First-principles data

Compound, Symmetry, Method, Volume [Å³ per atom], measured
niobium phosphide, I4_1md, PET-OMAD-S (machine-learned potential), 15.6, -
xenotime-type scandium arsenate, -, DFT-PBE, 12.0, -
MoWN, P2/m, PET-OMat-S (machine-learned potential), 12.1, -
Fe7Nb6, R-3m, SevenNet-l3i5 (machine-learned potential), 14.2, -
cobalt(II) telluride, P6_3/mmc, DFT-PBEsol, 16.7, -
V2BiTaLi4O12, R3, DFT-PBEsol, 10.1, -
alpha-dicobalt silicide, -, DFT-PBEsol, 10.2, volume = 10.89 Å³/atom (diffraction)
bcc indium, -, DFT-PBE, 27.7, In (I4/mmm): volume = 26.14 Å³/atom (diffraction)
zirconium disilicide, Cmcm, SevenNet-0 (machine-learned potential), 16.9, volume = 16.71 Å³/atom (diffraction)
ordered PbHf0.5Ti0.5O3, I4/m, LDA+U, 12.7, -
Pt3Ge, C2/m, PET-MAD-S 1.6 (machine-learned potential), 15.5, -
W3VTi6Si6, P312, PET-MAD-S 1.6 (machine-learned potential), 14.9, -